Calculated properties

| formula | symmetry | system | method | computed direct gap Eg,dir [eV] | observed |
|---|---|---|---|---|---|
| rutile SnO2 | P42/mnm | initial symmetry Pnnm | TPSS | 0.973 | band gap 3.6 eV (bulk) |
| BAlN2 | P-4m2 | - | LDA | 3.026 | - |
| tetragonal Ca3BN3 | P4/mmm | (001)-plane biaxial strain: -2.4% | HSE06@PBE | 1.625 | - |
| powellite (CaMoO4) | - | - | GLLB-SC | 5.470 | band gap 4.5 eV (tetragonal scheelite, single crystal, optical absorption) |
| rhombohedral Ba2NF | R-3m | - | HSE06@PBE | 1.998 | - |
| hexagonal La2O2S | - | ε_biax = +2.4% in the (0001) plane, all other strains zero | HSE06@PBE | 4.762 | - |
| ZnO | - | - | GW (G0W0 from PBE) | 1.838 | band gap 3.4 eV |
| half-Heusler NbRuSb | F-43m | - | LDA | 1.380 | - |
| rhombohedral BaTiO3 | - | ε_[0001] = +1.5%, uniaxial | HSE06 | 4.166 | unstrained BaTiO3 (tetragonal, P4mm): smallest direct gap 3.13 eV (single crystal, 298 K, from k^2 extrapolation, optical absorption edge) |
| InN | - | - | HSE06+D3(BJ) | 0.755 | band gap 0.7 eV (photoluminescence) |
| cubic HfPdPb | F-43m | - | PBEsol | 1.258 | - |
| GaSb | - | external pressure of 1 GPa | RPBE+D3 | 0.378 | GaSb (F-43m) at ambient pressure: band gap 0.67 eV |